DFT results

| crystal | symmetry | method | volume per atom [Å³ per atom] | experiment |
|---|---|---|---|---|
| chalcopyrite MgSnAs2 | - | DFT-r2SCAN | 27.7 | - |
| NiSi3P4 | I-42m, #121 | r2SCAN+rVV10 | 17.2 | volume = 17.22 Å³/atom (diffraction) |